First-principles data

At the DFT (PBEsol) level, a (001) slab of ScInN2 (I4_1/amd) (film 4.5 angstroms in thickness) (remark: doubtful: the gap is so narrow that the bands may be crossed or inverted) shows a calculated band gap of 0.0 eV.
At the GW (G0W0@PBE) level, GeSiN2O (Cm) shows a calculated band gap of 5.7 eV.
According to hybrid DFT (HSE06), a (001) slab of titania-II (Pbcn) (film 7.3 angstroms in thickness) has a calculated band gap of 3.6 eV. Experimentally, TiO2 (Pbcn) has a band gap of 3.18 eV (powder, nanostructure, valence-loss EELS and UV-VIS diffuse reflectance).
At the BLYP level, a (010) slab of sodium nitrite (NaNO2) (Imm2) (film 8.1 angstroms in thickness) shows a calculated band gap of 1.8 eV. Measurements on bulk NaNO2 (Imm2) find an optical gap of 3.14 eV (293.15 K, optical absorption edge).
At the DFT-LDA level, a (110) slab of B1 rubidium bromide (film 7.3 angstroms in thickness) shows a calculated band gap of 3.7 eV. In experiments on bulk RbBr (rock salt, Fm-3m), the band gap is 7.2 eV (mostly low-temperature values).
According to LAK, tetradymite-type Bi2Se2Te has a calculated band gap of 1.0 eV. Experiment gives Bi2Se2Te (alloy, R-3m) a band gap of 0.25 eV (ARPES at 10-80 K).
According to HSE06@PBE, a (010) slab of m-zirconium oxide (film 10.4 angstroms in thickness) has a calculated band gap of 3.5 eV. As measured, bulk ZrO2 (P21/c) has a band gap of 5.5 eV.
At the PBE+D3(BJ) level, a (11-20) slab of LaAgO2 (R-3m) (film 7.6 angstroms in thickness) shows a calculated band gap of 2.5 eV.
According to DFT (PBE), Hf5CP4 (I4/m) has a calculated band gap of 0.0 eV.
At the HSEsol level, aluminum arsenide (AlAs) shows a calculated band gap of 2.0 eV. When it is measured, the band gap is 2.16 eV (approximate).
At the DFT-LDA level, a (101) film of Ni2TlS2 (thickness: approx. 7 Å) shows a calculated band gap of 0.0 eV.
According to HSE06@PBE, a (11-20) slab of CuPt-ordered GaAlAs2 (film 10.0 angstroms in thickness) has a calculated band gap of 1.3 eV.
At the DFT (PBEsol) level, the (110) surface of RuCoSi2 (P4/mmm) (6.1 Å film) shows a calculated band gap of 0.0 eV.
At the HSE06@PBE level, Li4H8O4I3Cl (Pm) shows a calculated band gap of 4.6 eV.
According to HSE06@PBE, HfZrSi2O8 (I-4m2) has a calculated band gap of 7.0 eV.
According to PBE0, rhombohedral lanthanum aluminum oxide has a calculated band gap of 6.3 eV. When it is measured, the band gap is 5.6 eV (perovskite).
According to DFT (PBE), NbTe4 (P4/mcc) has a calculated band gap of 0.0 eV. Measurements on it find a band gap of 0 eV (metallic, no gap).
At the PBEsol0 level, Al4Sb2AsP (P-42m) shows a calculated band gap of 1.9 eV.
According to HSE06@PBE, MgCd2S3 (Pmn2_1) has a calculated band gap of 2.4 eV.
At the revTPSS level, LaYRe4Si2C2 (Amm2) shows a calculated band gap of 0.0 eV.
According to HSE06@PBE, Cd2HgZn2Se3S2 (Cm) has a calculated band gap of 1.2 eV.
According to r2SCAN+rVV10, a sheet of antimony oxybromide (SbOBr) (P4/nmm) (2L) has a calculated band gap of 1.9 eV.
At the HSE06@PBE level, SnSi2O6 (C2) shows a calculated band gap of 5.1 eV.
At the DFT (PBE) level, CuAg2TaS2Te2 (Cmm2) shows a calculated band gap of 1.4 eV.